formula  symmetry  case  functional  result  experiment
CuAu-ordered Ga0.5Al0.5N  -  (110)-plane biaxial strain: -1.5%, cell clamped out of plane  DFT-PBE  lowest optical phonon at the zone centre (negative if imaginary) 251.8 cm⁻¹; mean electronic relative permittivity 5.124  Ga0.5Al0.5N (alloy, P63mc): electronic permittivity = 4.4 (film, in the basal plane, infrared ellipsometry)
ReMoO6  P6/mmm  (10-10) biaxial strain, ε = +3%  PET-MAD-S 1.6 (machine-learned potential)  energy relative to the unstrained cell 33.71 meV/atom; mean in-plane stress, positive in tension 11.75 GPa  -
La4Pd3O10  I4/mmm  constrained to the La4Ni3O10 lattice  DFT-PBEsol  density of states within about 0.4 eV of the Fermi level 0.146 states/eV per atom  -
ordered Ge2.5Si0.5N4  R-3m  -  DFT-PBEsol  static dielectric constant 14.8  -
InGaAlSb3  Cm  -  DFT-r2SCAN  electron effective mass 0.04 electron masses  -
MoReSe3S  -  2D sheet  DFT (LDA)  work function 4.51 eV  -
ZrWN2  R-3m  -  DFT-PBE  density 11.37 g/cm³; mean distance to the nearest neighbour 2.215 Å; lattice constant a 3.184 Å; lattice constant c 15.13 Å; mean distance from the W site to its 6 nearest neighbours 2.201 Å  -
SiCO4  C2  pressurized to 7.5 GPa  DFT-PBEsol  lattice constant a 8.220 Å; lattice constant b 4.822 Å; lattice constant c 6.678 Å; density 2.613 g/cm³; mean distance to the nearest neighbour 1.403 Å; shortest distance from O to its first shell of neighbours 1.208 Å  -